Within HSE06+D3(BJ), orthorhombic silicon monoselenide (#74) is found to have a calculated band gap of 0.76 eV.
Within r²SCAN, tetragonal CuCo2Ni (#119) is found to have a calculated band gap of 0.00 eV.
C5H5NO3S (P21/c) (at 4 GPa) was studied in HSE06+D3(BJ), where its calculated band gap equals 4.21 eV.
Within rVV10, C4H12Al2B12Cl12 (P21/c) (at 3 GPa) is found to have a calculated band gap of 3.01 eV.
Within HSE12s, monoclinic CrPt3Se8 (#12) is found to have a calculated band gap of 0.00 eV.
Within PBE0@PBE, hexagonal Ba2TlPCl2 (#187) (uniaxial strain ∥ [1-100]: -2.25%) is found to have a calculated band gap of 1.99 eV.
Within optB88-vdW, tetragonal TlCuSe (#129) (remark: doubtful: it relaxed to a cell whose proportions differ from the given one's by over 8%) is found to have a calculated band gap of 0.38 eV. Experiment gives TlCuSe (P4/nmm) a band gap of 0.56 eV (polycrystal, doped, Arrhenius fit of Hall carrier density).
triclinic ordered MoOI0.5Cl3.5 (#1) (under 2 GPa pressure) was studied in HSE06, where its calculated band gap equals 1.17 eV.
orthorhombic Nb16CuPt (#65) (under biaxial strain of +0.8% in the (010) plane) was studied in r²SCAN, where its calculated band gap equals 0.00 eV.
Within HSE06, Hf2CrMn (Fm-3m) (-3% uniaxial strain along [111]) is found to have a calculated band gap of 0.00 eV.
triclinic NbMoCo (#1) was studied in HSE06, where its calculated band gap equals 0.00 eV.
hexagonal Ru2BC (#187) was studied in EV93, where its calculated band gap equals 0.00 eV.
Within PBEsol+D3, LaGaN2 (P3121) (-3.6% uniaxial strain along [0001], other dimensions held) is found to have a calculated band gap of 2.81 eV.
Within BLYP, tetragonal V4CrMn (#123) is found to have a calculated band gap of 0.00 eV.
cubic Si3As4 (#215) was studied in WC, where its calculated band gap equals 0.37 eV.
Within r2SCAN-L, cubic UNi4Zn (#216) is found to have a calculated band gap of 0.00 eV.
Within HSE06+D3(BJ), monoclinic Lu2Br5 (#11) (uniaxial strain ∥ [010]: -3%) is found to have a calculated band gap of 0.00 eV.
orthorhombic YSc2Si4 (#71) was studied in HSE06, where its calculated band gap equals 0.00 eV.
tetragonal CdTiN2 (#122) was studied in HSE06, where its calculated band gap equals 2.81 eV.
Within MS-PBEl, MnCr2SiSe6 (R3) (-1% biaxial strain in the (0001) plane) is found to have a calculated band gap of 0.31 eV.
monoclinic ordered Sn0.5Ge0.5S0.5Se1.5 (#11) (+4.5% (100) biaxial strain, out-of-plane dimension fixed) was studied in B1WC, where its calculated band gap equals 1.13 eV.
Within r2SCAN+D3(BJ)-ATM, hexagonal V4ZnC2As (#187) (uniaxial strain ∥ [11-20]: -0.75%) is found to have a calculated band gap of 0.00 eV.
Within HSE06, NiAuCu2In8 (I4/mmm) is found to have a calculated band gap of 0.00 eV.
Within v2-sregTM, hexagonal Ti4InPbN2 (#187) is found to have a calculated band gap of 0.00 eV.